tetragonal intermetallic Nb2Ni3RhAl6 (I4mm, #107), P = 5 GPa / r2SCAN+rVV10 / near-Fermi-level density of states (DOS, window half-width ≈ 0.4 eV): 0.440 states/eV per atom
orthorhombic Ba2Cl5 (barium chloride) (Ibam, #72) / HSE / near-Fermi-level density of states (DOS, window half-width ≈ 0.4 eV): 0.183 states/eV per atom
tetragonal intermetallic Ru3RhSn8 (P422, #89), +1% isotropic strain within the (100) plane / mTASK / near-Fermi-level density of states (DOS, window half-width ≈ 0.4 eV): 0.477 states/eV per atom
MoW2B6 (R-3m) / HSE / near-Fermi-level density of states (DOS, window half-width ≈ 0.4 eV): 0.354 states/eV per atom
tetragonal intermetallic Ir10NiAg (I4/mmm, #139) / rVV10 / near-Fermi-level density of states (DOS, window half-width ≈ 0.4 eV): 1.045 states/eV per atom
monoclinic Sc5Nb2O12 (scandium niobium oxide) (C2/m, #12) / HSE / near-Fermi-level density of states (DOS, window half-width ≈ 0.4 eV): 0.049 states/eV per atom
orthorhombic Hf3VSi2 (hafnium vanadium silicide) (Cmmm, #65) / HSE (remark: doubtful: the average over energy may be far from the value at the Fermi level itself, and can even change the other way) / near-Fermi-level density of states (DOS, window half-width ≈ 0.4 eV): 0.515 states/eV per atom
cubic CrTe2 (chromium telluride) (Pa-3, #205) / HSE / near-Fermi-level density of states (DOS, window half-width ≈ 0.4 eV): 0.346 states/eV per atom / spin polarization P close to the Fermi level: 78.45 % / largest local spin magnetic moment μ_spin: 4.022 μB
hexagonal YZrB4 (yttrium zirconium boride) (P6/mmm, #191), 1/1 SL / r2SCAN+rVV10 / near-Fermi-level density of states (DOS, window half-width ≈ 0.4 eV): 0.224 states/eV per atom
C54 TiSi2 / SCAN+rVV10 / near-Fermi-level density of states (DOS, window half-width ≈ 0.4 eV): 0.342 states/eV per atom
orthorhombic Ta3P5 (tantalum phosphide) (Cmcm, #63) / r2SCAN+SOC / near-Fermi-level density of states (DOS, window half-width ≈ 0.4 eV): 0.503 states/eV per atom
cubic perovskite SrFeO3 / DFT-LDA / near-Fermi-level density of states (DOS, window half-width ≈ 0.4 eV): 0.271 states/eV per atom / spin polarization P close to the Fermi level: -35.13 % / largest local spin magnetic moment μ_spin: 2.629 μB [experimental value: ordered moment = 2.7 μB (cubic perovskite, for Fe, 77 K, stoichiometric, helical order)]
NbReMo2Se8 (Pmm2), +3% biaxial strain in the (010) plane / DFT-LDA / near-Fermi-level density of states (DOS, window half-width ≈ 0.4 eV): 0.438 states/eV per atom
beta-AgMgSb / revTPSS / near-Fermi-level density of states (DOS, window half-width ≈ 0.4 eV): 0.338 states/eV per atom
cubic intermetallic MnGa4 (Im-3m, #229), +2% equibiaxial strain in (111), other strain components zero / r²SCAN / near-Fermi-level density of states (DOS, window half-width ≈ 0.4 eV): 0.258 states/eV per atom / frequency of the highest optical mode at Γ in the computed cell: 332.9 cm-1 / largest local spin magnetic moment μ_spin: 2.162 μB / strain-induced change in total energy: 9.104 meV atom⁻¹ / mean in-plane stress (negative in compression): 3.992 GPa [experimental value: unstrained MnGa4 (cubic PtHg4 type, Im-3m): ordered moment = 0.8 μB (for Mn, 1.5 K, neutron powder diffraction)]
tetragonal intermetallic Ta2NbW3 (P4/mmm, #123) / r2SCAN+SOC / near-Fermi-level density of states (DOS, window half-width ≈ 0.4 eV): 0.738 states/eV per atom
orthorhombic La3GeS2 (Immm, #71) / GGA-PBEsol / near-Fermi-level density of states (DOS, window half-width ≈ 0.4 eV): 0.384 states/eV per atom / frequency of the highest optical mode at Γ in the computed cell: 239.9 cm-1
YVOSe2 (C2/m) / AM05 / near-Fermi-level density of states (DOS, window half-width ≈ 0.4 eV): 0.600 states/eV per atom / spin polarization P close to the Fermi level: 93.84 % / largest local spin magnetic moment μ_spin: 1.992 μB
monoclinic PdTa2S4Se2 (C2/m, #12) / rev-vdW-DF2 / near-Fermi-level density of states (DOS, window half-width ≈ 0.4 eV): 0.162 states/eV per atom
tetragonal TiTaGe2As2 (P4mm, #99) / GGA-PBEsol / near-Fermi-level density of states (DOS, window half-width ≈ 0.4 eV): 0.283 states/eV per atom / frequency of the highest optical mode at Γ in the computed cell: 316.2 cm-1
trigonal Ta6CN5 (P-31m, #162) / rSCAN / near-Fermi-level density of states (DOS, window half-width ≈ 0.4 eV): 0.255 states/eV per atom
tetragonal W2Mo2Si7Ge (I4mm, #107), P = 4.5 GPa / r2SCAN+SOC / near-Fermi-level density of states (DOS, window half-width ≈ 0.4 eV): 0.103 states/eV per atom
monoclinic intermetallic Sc4TiVPd6 (C2/m, #12) / GGA-PBEsol / near-Fermi-level density of states (DOS, window half-width ≈ 0.4 eV): 0.918 states/eV per atom / spin polarization P close to the Fermi level: 12.39 % / shear modulus (VRH average): 28.56 GPa / E_Hill: 79.85 GPa / frequency of the highest optical mode at Γ in the computed cell: 250.9 cm-1 / largest local spin magnetic moment μ_spin: 2.353 μB
tetragonal intermetallic CaLaTi4Ir6 (I4/mmm, #139) / HSE / near-Fermi-level density of states (DOS, window half-width ≈ 0.4 eV): 0.322 states/eV per atom